First-principles data

Task: estimate the LDA result for SnO<sub>2</sub> (tin dioxide) in C2.
Answer: volume 24.8 Å³/atom
In the lab, SnO2 (P42/mnm) shows a volume of 11.91 Å³/atom (diffraction).

Q: What does r2SCAN give for CaCH<sub>2</sub>O<sub>3</sub>Cl in C2/m (biaxially strained by -0.5% in the (001) plane)?
A: The volume is 11.7 Å³/atom.
When unstrained CaCH2O3Cl (C2/m) is measured, the volume is 11.88 Å³/atom (diffraction).

Task: estimate the PBEsol result for ordered Cd<sub>0.5</sub>Hg<sub>0.5</sub>S in P3m1 (biaxially strained by +2.4% in the (10-10) plane).
Answer: volume 25.7 Å³/atom

Q: What does PET-MAD-S 1.6+D3(BJ) (machine-learned potential) give for Rb<sub>4</sub>PtPdF<sub>12</sub> in R-3m (at a pressure of 1.5 GPa)?
A: The volume is 15.9 Å³/atom.

Q: What does PET-OMat-S (machine-learned potential) give for δ-AuSn in P63/mmc (+2% biaxial strain in the (10-10) plane)?
A: The volume is 24.2 Å³/atom.
In the lab, unstrained AuSn (P63/mmc) shows a volume of 22.35 Å³/atom (diffraction).

Q: What does r2SCAN give for cubic zirconia (at a pressure of 12 GPa)?
A: The volume is 10.5 Å³/atom.
Measurements on ZrO2 (Fm-3m) at ambient pressure find a volume of 11.34 Å³/atom (diffraction).

Task: estimate the SevenNet-l3i5 (machine-learned potential) result for layered hexagonal aluminum nitride in P6<sub>3</sub>/mmc (biaxially strained by -0.75% in the (10-10) plane).
Answer: volume 9.8 Å³/atom
Experimentally, unstrained AlN (P63mc) has a volume of 10.43 Å³/atom (diffraction).

Task: estimate the PET-OMAD-S (machine-learned potential) result for ordered Ga<sub>0.5</sub>Al<sub>0.5</sub>N in P3m1 (P3m1-type order, 38% pairs of dissimilar atoms).
Answer: volume 10.9 Å³/atom

Q: What does CHGNet 0.3.0 (machine-learned potential) give for rhombohedral barium titanate (at a pressure of 6 GPa)?
A: The volume is 12.9 Å³/atom.
In experiments on BaTiO3 (R3m) at ambient pressure, the volume is 12.84 Å³/atom (diffraction).

Q: What does PBEsol give for PtCo3Si4 in Amm2?
A: The volume is 11.8 Å³/atom.

Task: estimate the Stillinger-Weber (force field) result for ordered Cd<sub>0.25</sub>Hg<sub>0.25</sub>Zn<sub>0.5</sub>Se in P3m1.
Answer: volume 25.2 Å³/atom

Q: What does SevenNet-0 (machine-learned potential) give for W<sub>2</sub>Mo<sub>5</sub>CrN<sub>8</sub> in Pm (uniaxial strain ∥ [010]: -1%)?
A: The volume is 10.1 Å³/atom.

Task: estimate the PET-OMat-S (machine-learned potential) result for Cr3Si-type Mo<sub>3</sub>Os.
Answer: volume 15.5 Å³/atom
Experimentally, it has a volume of 15.34 Å³/atom (diffraction).

Task: estimate the EAM (force field) result for WMo<sub>6</sub> in Fmmm (biaxially strained by -3% in the (010) plane).
Answer: volume 15.1 Å³/atom

Task: estimate the PBEsol result for ZrNbSi<sub>2</sub> in Pmmm.
Answer: volume 16.4 Å³/atom

Q: What does PBE+D3(BJ) give for trigonal tellurium in P3<sub>1</sub>21 (biaxially strained by -0.5% in the (10-10) plane)?
A: The volume is 31.6 Å³/atom.
In the lab, unstrained Te (P3121) shows a volume of 34.00 Å³/atom (diffraction).

Task: estimate the PBE result for alpha-quartz SiO2 in P3121.
Answer: volume 13.4 Å³/atom
In experiments on it, the volume is 13.03 Å³/atom (diffraction).

Q: What does PBE give for RuCo<sub>2</sub>PtSi<sub>8</sub> in P4/mmm?
A: The volume is 14.2 Å³/atom.

Task: estimate the PET-OMAD-S (machine-learned potential) result for MgS (magnesium sulfide) in R3m.
Answer: volume 22.5 Å³/atom
As measured, MgS (Fm-3m) has a volume of 17.61 Å³/atom (diffraction).

Task: estimate the PET-OMat-S (machine-learned potential) result for ordered Na<sub>0.5</sub>Li<sub>0.5</sub>Zr<sub>2</sub>O<sub>4</sub> in F-43m.
Answer: volume 13.8 Å³/atom

Task: estimate the rev-vdW-DF2 result for ZrMoS<sub>4</sub> in P-6m2.
Answer: volume 20.0 Å³/atom

Q: What does PET-OMat-S (machine-learned potential) give for ordered In<sub>0.25</sub>Ga<sub>0.25</sub>Al<sub>0.5</sub>N in Cm?
A: The volume is 12.2 Å³/atom.

Q: What does PBE give for CeCuGeH in P-3m1?
A: The volume is 15.7 Å³/atom.

Task: estimate the PBEsol result for ordered Sn<sub>0.25</sub>Ge<sub>0.75</sub> in R3m (biaxially strained by -1% in the (11-20) plane).
Answer: volume 25.4 Å³/atom